DFT-PBEsol predicts that rhombohedral CdAl$_{4}$As$_{4}$S (R3m, no. 160) (+1% biaxial strain in the (10-10) plane) (remark: doubtful) has a static dielectric constant of 11.5.
DFT-HSE06 predicts that rhombohedral Ta$_{2}$GaSi (R3m, no. 160) (remark: without LO-TO splitting) has a highest zone-center phonon of 446 cm-1.
SevenNet-0 (machine-learned potential) gives orthorhombic MgScPdZn (Imm2, no. 44) an energy of mixing from Sc2PdZn and Mg2PdZn in the Fm-3m structure of -50.91 meV/atom.
DFT-HSE06 predicts that tetragonal TiZrZn$_{2}$ (P4/mmm, no. 123) has an elastic constant C44 of 95.74 GPa and a Poisson's ratio (Hill average) of 0.284.
MACE-MPA-0 (machine-learned potential) predicts that orthorhombic TaTiW$_{2}$ (Imm2, no. 44) (remark: without LO-TO splitting) has a highest zone-center phonon of 255 cm-1.
r2SCAN+D3(BJ)-ATM predicts that BeAg2GeO4 (I-4) has an electron effective mass of 0.33 m_e.
vdW-DF3-opt1 predicts that Be2SnPbSb4 (I-4) has a volume of 28.0 Å³/atom.
rVV10 predicts that β-GaSe (P63/mmc) (+1% biaxial strain in the (10-10) plane) (remark: without LO-TO splitting) has a highest zone-center phonon of 286 cm-1. Measurements on unstrained GaSe (hexagonal layered (beta), P63/mmc) find a highest zone-centre phonon of 306.4 cm⁻¹ (single crystal, Raman scattering).